Calculated properties

Formula; Space group; experiment; Method; Result
rocksalt lithium bromide; -; shear modulus = 15.06 GPa (rock salt, 295 K, Hill average of single-crystal elastic constants, ultrasonic pulse), Young's modulus = 37.67 GPa (NaCl structure, polycrystal, 298 K, Voigt-Reuss-Hill average of single-crystal constants, from single-crystal elastic constants), Poisson's ratio = 0.267 (single crystal, 300 K), C11 = 39.4 GPa (rocksalt), C12 = 18.7 GPa (300 K); DFT-PBEsol; "isotropic modulus of rigidity 18.9 GPa; Young's modulus of a randomly oriented polycrystal 46.5 GPa; isotropic Poisson ratio ν 0.230; elastic modulus C11 52.3 GPa; elastic modulus C12 17.0 GPa; elastic modulus C13 17.0 GPa"
Cu (copper); -; shear modulus = 45 GPa (291 K), Young's modulus = 125 GPa (annealed), Poisson's ratio = 0.343 (A1 (fcc)), C11 = 168 GPa (fcc, single crystal, 298 K), C12 = 121.4 GPa (single crystal, 300 K); revPBE+D3; "isotropic modulus of rigidity 71.3 GPa; Young's modulus of a randomly oriented polycrystal 189 GPa; isotropic Poisson ratio ν 0.325; elastic modulus C11 227 GPa; elastic modulus C12 157 GPa; elastic modulus C13 157 GPa"
BiPdLa; F-43m; Young's modulus = 83 GPa (half-Heusler, polycrystal, PEM); MS2; "isotropic modulus of rigidity 37.5 GPa; Young's modulus of a randomly oriented polycrystal 97.3 GPa; isotropic Poisson ratio ν 0.296; elastic modulus C11 143 GPa; elastic modulus C12 47.7 GPa; elastic modulus C13 47.7 GPa"
Eu3Fe5O12; Ia-3d; shear modulus = 74.5 GPa (garnet, 298 K, Hill average of single-crystal stiffnesses), Young's modulus = 192.6 GPa (garnet, 298 K, Hill average of single-crystal stiffnesses), Poisson's ratio = 0.293 (garnet, 298 K, Hill average of single-crystal stiffnesses), C11 = 251 GPa (ultrasonic velocities), C12 = 107 GPa (garnet); HSEsol; "isotropic modulus of rigidity 79.9 GPa; Young's modulus of a randomly oriented polycrystal 207 GPa; isotropic Poisson ratio ν 0.298; elastic modulus C11 284 GPa; elastic modulus C12 115 GPa; elastic modulus C13 115 GPa"
h-holmium manganite; -; -; HSE06+D3; "isotropic modulus of rigidity 83.4 GPa; Young's modulus of a randomly oriented polycrystal 217 GPa; isotropic Poisson ratio ν 0.301; elastic modulus C11 249 GPa; elastic modulus C12 125 GPa; elastic modulus C13 140 GPa"
L12 AuCu3; -; "C11 = 190.7 GPa (single crystal), C12 = 138.3 GPa (single crystal); AuCu3 (fcc, Fm-3m): Young's modulus = 114.74 GPa (polycrystal)"; BLYP; "isotropic modulus of rigidity 29.3 GPa; Young's modulus of a randomly oriented polycrystal 81.0 GPa; isotropic Poisson ratio ν 0.380; elastic modulus C11 138 GPa; elastic modulus C12 100 GPa; elastic modulus C13 100 GPa"
fcc palladium hydride; -; -; rVV10; "isotropic modulus of rigidity 32.8 GPa; Young's modulus of a randomly oriented polycrystal 92.4 GPa; isotropic Poisson ratio ν 0.407; elastic modulus C11 185 GPa; elastic modulus C12 156 GPa; elastic modulus C13 156 GPa"
Ti3AlC2 (titanium aluminum carbide 312); P6_3/mmc; shear modulus = 124 GPa, Young's modulus = 260 GPa (polycrystal, nanoindentation), Poisson's ratio = 0.2 (295 K, pulse-echo ultrasound); HSE06+D3; "isotropic modulus of rigidity 164 GPa; Young's modulus of a randomly oriented polycrystal 383 GPa; isotropic Poisson ratio ν 0.171; elastic modulus C11 437 GPa; elastic modulus C12 87.7 GPa; elastic modulus C13 83.3 GPa"
Cs2CuCl4 (cesium tetrachlorocuprate); Pnma; -; BEEF-vdW; "isotropic modulus of rigidity 3.94 GPa; Young's modulus of a randomly oriented polycrystal 10.6 GPa; isotropic Poisson ratio ν 0.345; elastic modulus C11 19.9 GPa; elastic modulus C12 6.2 GPa; elastic modulus C13 8.6 GPa"
ZrSiS (zirconium silicon sulfide); P4/nmm; -; DFT (r2SCAN); "isotropic modulus of rigidity 94.6 GPa; Young's modulus of a randomly oriented polycrystal 230 GPa; elastic modulus C11 273 GPa; elastic modulus C12 70.9 GPa; elastic modulus C13 80.4 GPa; elastic modulus C33 202 GPa"
γ′-Ni3Al; Pm-3m; shear modulus = 77.8 GPa (L1_2), Young's modulus = 203.1 GPa (cubic L12, ceramic, 300 K), Poisson's ratio = 0.308 (γ', polycrystalline average), C11 = 230 GPa (L1_2, extrapolated to 0 K), C12 = 148.6 GPa (cubic, single crystal); vdW-DF3-opt2; "isotropic modulus of rigidity 90.1 GPa; Young's modulus of a randomly oriented polycrystal 234 GPa; isotropic Poisson ratio ν 0.297; elastic modulus C11 259 GPa; elastic modulus C12 158 GPa; elastic modulus C13 158 GPa"
hcp terbium; P6_3/mmc; shear modulus = 22.9 GPa (hcp), Young's modulus = 57.2 GPa (polycrystal, 298 K), Poisson's ratio = 0.261 (α, 298 K), C11 = 69.24 GPa (α, close-packed hexagonal, single crystal, 300 K), C12 = 25 GPa (single crystal), C13 = 21.79 GPa (α, close-packed hexagonal, single crystal, 300 K); RPBE; "isotropic modulus of rigidity 23.6 GPa; Young's modulus of a randomly oriented polycrystal 58.1 GPa; isotropic Poisson ratio ν 0.234; elastic modulus C11 65.2 GPa; elastic modulus C12 18.4 GPa; elastic modulus C13 21.4 GPa"